First-principles data

compound	symmetry	system	method	remark	result	experiment
Cs<sub>2</sub>YScO<sub>4</sub>	P-3m1, no. 164	-	DFT (r2SCAN)	-	elastic stiffness constant C<sub>13</sub> 34.11 GPa; elastic stiffness constant C<sub>33</sub> 174.0 GPa; elastic stiffness constant C<sub>44</sub> 26.92 GPa; VRH Poisson's ratio 0.281; longitudinal acoustic velocity (polycrystalline average) 5.321 km/s; S-wave velocity of the polycrystalline material 2.938 km/s	-
YCuO<sub>3</sub>	Pm-3m, no. 221	-	LDA (VWN)	-	mean density of states in a window of roughly ±0.2 eV centred on E<sub>F</sub> 0.206 states/eV per atom	-
LuSbO4	I41/a	-	MACE-MPA-0 (machine-learned potential)	-	lowest zone-center optical phonon frequency (negative if imaginary) 49.59 cm^-1	-
SrSn<sub>3</sub>Ti<sub>4</sub>O<sub>12</sub>	Amm2, no. 38	-	DFT (r2SCAN)	-	maximum first-shell bond length around tin 2.350 angstrom	-
ScCuHf2N4	Cmcm	-	DFT (r2SCAN)	doubtful: it includes the strain energy of another functional's geometry	E<sub>form</sub> -1.53 eV atom⁻¹	-
TlPbGeO<sub>3</sub>F	P-6m2, no. 187	-	DFT (r2SCAN)	-	computed bandgap energy 2.54 eV	-
Rh<sub>3</sub>Pb<sub>2</sub>S<sub>2</sub>	R-3m, no. 166	under biaxial strain of +0.8% in the (0001) plane	optB88-vdW	-	atomic volume 20.1 A^3/atom	-
MoCo<sub>2</sub>Ti	I4/mmm, no. 139	-	DFT (r2SCAN)	-	lattice parameter a 3.799 angstrom; unit cell dimension c 7.047 angstrom; ρ 8.547 g cm⁻³; mean nearest-neighbour distance 2.591 angstrom; shortest Co nearest-neighbour distance 2.591 angstrom; maximum first-shell bond length around cobalt 2.686 angstrom	-
Tl2WBr6	Fm-3m	-	hybrid DFT (HSE06)	-	E<sub>form</sub> -0.66 eV atom⁻¹	-
CuV<sub>2</sub>O<sub>6</sub>	Amm2, no. 38	-	DFT-PBEsol	-	maximum site-projected spin moment 0.594 μ_B	CuV2O6 (triclinic, P-1): ordered moment = 0.7 μB (for Cu, 0 K, powder neutron diffraction with NMR extrapolation)
NaAcPb2S4	Fmmm	-	DFT (r2SCAN)	-	atomic volume 26.8 A^3/atom	-
NbCo2	P63/mmc	-1.6% biaxial strain in the (0001) plane	rVV10	doubtful	net magnetization 0.00 μ_B/atom	-
Mo<sub>2</sub>RhPt	Cmmm, no. 65	-	rev-vdW-DF2	-	atomic volume 14.8 A^3/atom	-
CaPtN	P4<sub>2</sub>/mmc, no. 131	-	AM05	doubtful: it includes the strain energy of another functional's geometry	E<sub>form</sub> -0.70 eV atom⁻¹	-
Li<sub>3</sub>CrO<sub>8</sub>	I-42m, no. 121	-	vdW-DF2	-	maximum site-projected spin moment 1.062 μ_B	-
BaCuZn<sub>3</sub>	Pm-3m, no. 221	-	MACE-MPA-0 (machine-learned potential)	without LO-TO splitting	highest Γ-point phonon frequency 235 cm^-1	-
BaCa<sub>2</sub>Al	Cmcm, no. 63	-	hybrid DFT (HSE06)	without LO-TO splitting	highest Γ-point phonon frequency 198 cm^-1	-
GdPd2Si2	I4/mmm	-1.5% uniaxial strain along [001]	CHGNet 0.3.0 (machine-learned potential)	-	atomic volume 17.4 A^3/atom	-
Mo<sub>2</sub>S<sub>3</sub>	P2<sub>1</sub>/m, no. 11	under biaxial strain of +2.25% in the (001) plane	AM05	doubtful: the average over energy may be far from the value at the Fermi level itself, and can even change the other way	mean density of states in a window of roughly ±0.2 eV centred on E<sub>F</sub> 0.433 states/eV per atom	-
LaDyCu<sub>2</sub>Si<sub>2</sub>	P-3m1, no. 164	-	SevenNet-0 (machine-learned potential)	-	atomic volume 19.9 A^3/atom	-
CeNiMg	P-62m, no. 189	-	DFT (r2SCAN)	-	atomic volume 20.2 A^3/atom	-
IrRu<sub>8</sub>	I4/mmm, no. 139	-	optB88-vdW	-	mean density of states in a window of roughly ±0.2 eV centred on E<sub>F</sub> 1.062 states/eV per atom	-
C<sub>46</sub>H<sub>26</sub>Br<sub>6</sub>N<sub>8</sub>O<sub>12</sub>	P-1, no. 2	-	r²SCAN0	-	computed smallest valence-to-conduction band gap at the same k-point 3.107 eV	-
Ba<sub>2</sub>VO<sub>3</sub>H	Immm, no. 71	-	r²SCAN+rVV10	-	maximum site-projected spin moment 1.476 μ_B	-